Calculated properties

PET-OMat-S (machine-learned potential) predicts that orthorhombic PtSi (-4.5% biaxial strain in the (001) plane) has a ΔE vs. the undeformed cell of 56.15 meV atom⁻¹ and an average in-plane stress (tensile positive) of -12.36 GPa. Experiment gives MnSnO3 (R-3) a volume of 12.02 Å³/atom (diffraction). PBE gives ilmenite-type MnSnO3 in R-3 a mean atomic volume of 12.4 A^3/atom. SCAN predicts that a sheet of SnSSe (+2% biaxial strain in its plane) has a ΔE vs. the undeformed cell of 8.247 meV atom⁻¹ and an average in-plane stress σ2D (+ tensile, − compressive) of 1.662 N/m. PBEsol predicts that hexagonal Cu1 Ni1 Zr1 in P-62m has a mean atomic volume of 14.4 A^3/atom. PBE gives trigonal Al1 Ga2 P3 in P3m1 (on the lattice of Ga2AlAs3) a calculated Eg of 0.89 eV. PET-MAD-S 1.6 (machine-learned potential) gives Ge3Sn3N8 in P-6 (-2.4% biaxial strain in the (0001) plane) a mean atomic volume of 13.8 A^3/atom. HSE06@PBE predicts that tetragonal Ge1 Mg1 O2 in P4mm (on the lattice of MgSnO2) has a calculated Eg of 2.40 eV. PBE predicts that PdNi6 in R-3 (+2.25% shear strain between [1-100] and [0001]) has a mean nearest-neighbor separation of 2.475 Å, a minimum first-shell coordination distance d_min of Pd of 2.551 Å and a longest Pd bond length in the first coordination shell of 2.586 Å. vdW-DF2 gives Bi4O4Cl3Br in Amm2 a conduction-band effective mass of 0.39 m_0. PBE gives orthorhombic Hf1 O4 Zr1 in Cmmm a length of lattice vector a of 6.896 Å, a unit-cell edge length b of 6.911 Å, a unit-cell edge length c of 3.245 Å, a density of 7.166 g/cm3, a mean nearest-neighbor separation of 2.100 Å and a minimum first-shell coordination distance d_min of Hf of 2.096 Å. PW91 predicts that HfZrTi2O8 in C222 has a calculated minimum direct band gap of 2.223 eV. PET-OMAD-S (machine-learned potential) gives InN in F-43m a ΔE relative to the WZ phase of 8.69 meV atom⁻¹. LAK gives cubic Co1 Mn1 Sn2 in Fm-3m (-0.8% biaxial strain in the (111) plane) (remark: not the ground state) a N(E) within ~0.2 eV of EF of 0.826 states/eV per atom, an average band velocity magnitude at EF of 3.568 10⁵ m/s, an electron spin polarization in an energy window around EF of -51.28 % and a largest atomic spin magnetic moment of 3.593 μ_B. In the lab, AlSb (F-43m) shows a volume of 28.86 Å³/atom (diffraction). LDA predicts that NaCl-type AlSb has a mean atomic volume of 22.8 A^3/atom. PET-MAD-S 1.6 (machine-learned potential) predicts that tetragonal Ba1 Hf2 O6 Sr1 in P4/mmm (P4/mmm order with 67% unlike pairs) has a relative energy taking the P4/mmm atomic ordering with 33% unlike-species pairs as zero of 2.581 meV atom⁻¹. PBE gives antifluorite Li2Se in Fm-3m a static k value of 8.3.